First-principles data

Experiment gives SnSe (Fm-3m) a volume of 27.27 Å³/atom (diffraction). When rock-salt tin monoselenide in Fm-3m is calculated with r2SCAN+rVV10, the cell volume per atom is 26.8 Å^3/atom.
We ran r2SCAN+rVV10 on CsSc4B6O2 in R-3m and found that its cell volume per atom is 11.8 Å^3/atom.
We ran r2SCAN+rVV10 on Cs3Ga7Ge6As4 in F-43m and found that its cell volume per atom is 24.1 Å^3/atom.
We ran r2SCAN+rVV10 on Na2Ni2Rh2AlSi3 in P4mm and found that its cell volume per atom is 15.6 Å^3/atom.
When Ba3SbBO3 in P63/mmc is calculated with r2SCAN+rVV10, the cell volume per atom is 24.4 Å^3/atom.
When K2InCr2HfSe8 in C2/m is calculated with DFT-r2SCAN, the cell volume per atom is 24.5 Å^3/atom.
We ran DFT-r2SCAN on Sc2As in I4/mmm and found that its cell volume per atom is 19.9 Å^3/atom.
We ran DFT-r2SCAN on V2Mo2O11 in Cc and found that its cell volume per atom is 13.1 Å^3/atom.
When Hf2Bi in I4/mmm is calculated with r2SCAN+rVV10, the cell volume per atom is 22.9 Å^3/atom.
Measurements on B2S3 (P21/c) find a volume of 20.04 Å³/atom (diffraction). We ran DFT-r2SCAN on B2S3 in Cc and found that its cell volume per atom is 14.2 Å^3/atom.
When Cs2Pt2In in R-3m is calculated with r2SCAN+rVV10, the cell volume per atom is 42.4 Å^3/atom.
We ran r2SCAN+rVV10 on BaLa11 in P-3m1 and found that its cell volume per atom is 38.3 Å^3/atom.